DFT results

MnMo7 [P4/mmm], biaxial ε_∥ = -0.8%, (100) plane; PBEsol; c-axis lattice parameter 6.125 Å; density 10.27 g/cm³; mean nearest-neighbour distance 2.655 Å; minimum distance from Mn to its nearest neighbors 2.651 Å; longest Mn–neighbour distance in the first coordination sphere 2.680 Å; strain perpendicular to the (100) plane 0.732 %
Tl2NbBr6 [C2/m]; r²SCAN; density of states N(E) averaged over approximately E_F ± 0.2 eV 1.089 states/eV per atom
InVO4 [Cmcm], biaxial ε_∥ = +2%, (001) plane; TASK; computed lowest direct band-gap energy E_dir 4.150 eV
CrN [P63/mmc], uniaxial strain ε = -3% along [1-100]; r²SCAN; density of states N(E) averaged over approximately E_F ± 0.2 eV 0.653 states/eV per atom; total energy per atom referenced to zero strain 13.84 meV/atom; stress along the uniaxial loading direction (positive for tension) -18.30 GPa
dhcp Al; SCAN; mean atomic volume 16 Å³/atom [measured: Al (Fm-3m): volume = 16.60 Å³/atom (diffraction)]
VAu2 [C2/m]; r²SCAN; unit-cell edge length a 4.834 Å; unit-cell parameter b 8.477 Å; density 15.27 g/cm³; mean nearest-neighbour distance 2.593 Å; angle between the a and c axes of the conventional cell 104.3 deg
CsAgAu2Se2 [C2/m], biaxial ε_∥ = +0.8%, (001) plane; HSE06; computed lowest direct band-gap energy E_dir 3.004 eV; hole effective mass m_h* harmonically averaged over directions 0.562 m₀; total energy per atom referenced to zero strain 0.271 meV/atom; average in-plane stress (tensile positive) 0.111 GPa
VCoFe [P4/nmm]; PBEsol; computed band gap 0.0 eV
PbGe3O8 [C2/m]; r²SCAN; hole effective mass m_h* harmonically averaged over directions 1.446 m₀
Mg2CdZnO4 [P3m1], +2.4% equibiaxial strain in (0001), other strain components zero; r²SCAN; mean nearest-neighbour distance 2.016 Å; minimum distance from Zn to its nearest neighbors 1.984 Å; longest Zn–neighbour distance in the first coordination sphere 2.041 Å
C6H8N2 [P21/c], under 3 GPa; PET-MAD-S 1.6+D3(BJ) (machine-learned potential); mean atomic volume 7 Å³/atom [measured: C6H8N2 (P21/c) at ambient pressure: volume = 9.10 Å³/atom (20 K, diffraction)]
HfTa2WO10 [P4], under 10 GPa; PBE0; computed lowest direct band-gap energy E_dir 4.163 eV; median photon energy of the optical transitions 10.23 eV
NbCu [P4/mmm]; AM05; mean atomic volume 14 Å³/atom
Mn2Ni4PtPd [Pmmm], biaxial ε_∥ = +0.75%, (001) plane; r²SCAN; mean atomic volume 13 Å³/atom
Ir4Ni3Ag [P-4m2]; MACE-MPA-0 (machine-learned potential); mean atomic volume 14 Å³/atom
Mg2NbN3 [C2/c], in the Mg2SbN3 lattice; HSE06; computed lowest direct band-gap energy E_dir 3.031 eV
CdZn4S2Se3 [Imm2], biaxial ε_∥ = -2%, (100) plane; PBEsol; mean atomic volume 22 Å³/atom
Ga4NPAs2 [Pmm2]; PBEsol; mean atomic volume 19 Å³/atom
IrCuO4 [I41md]; rev-vdW-DF2 (remark: doubtful: it includes the strain energy of another functional's geometry); heat of formation -0.8 eV per atom
Mo2WCo5Ni4 [Pmm2]; v2-sregTM; density of states N(E) averaged over approximately E_F ± 0.4 eV 1.137 states/eV per atom
Cd2V3O8 [C2/m]; r²SCAN; density 5.476 g/cm³; mean nearest-neighbour distance 1.917 Å; unit-cell edge length a 10.98 Å; unit-cell parameter b 6.097 Å; c-axis lattice parameter 4.896 Å; angle between the a and c axes of the conventional cell 110.7 deg
YAlCl6 [C2], biaxial ε_∥ = -1%, (001) plane; HSE06+D3; computed lowest direct band-gap energy E_dir 6.064 eV; hole effective mass m_h* harmonically averaged over directions 1.830 m₀; total energy per atom referenced to zero strain 1.312 meV/atom; average in-plane stress (tensile positive) -0.647 GPa
Pb2MgS3 [I4/mmm]; EV93; computed band gap 1.6 eV
YBiO2Se [Cmcm]; r²SCAN; hole effective mass m_h* harmonically averaged over directions 0.631 m₀